Calculated properties

Q: What does HSE06, corrected for spin-orbit coupling give for orthorhombic SbF3 in #40?
A: The heat of formation is -2.37 eV/atom.
Experimentally, SbF3 (Ama2) has a formation enthalpy of -216.6 kcal/mol, or -2.348 eV/atom (298 K).

Task: estimate the r2SCAN0 result for Co2FeGa in Fm-3m.
Answer: volume 12.6 Å³ per atom
Experimentally, Co2FeGa (Fm-3m) has a volume of 11.80 Å³/atom (diffraction).